[PET-OMAD-S (machine-learned potential)] luzonite (Cu3AsS4), (100) in-plane biaxial strain of -1.2%: volume = 17.6 Å³/atom; vs experimental value: unstrained Cu3AsS4 (Pmn21): volume = 18.27 Å³/atom (diffraction)
[DFT-PBEsol] RhCo3Ag3Cu (P-4m2), -1.5% biaxial strain in the (110) plane: volume = 13.1 Å³/atom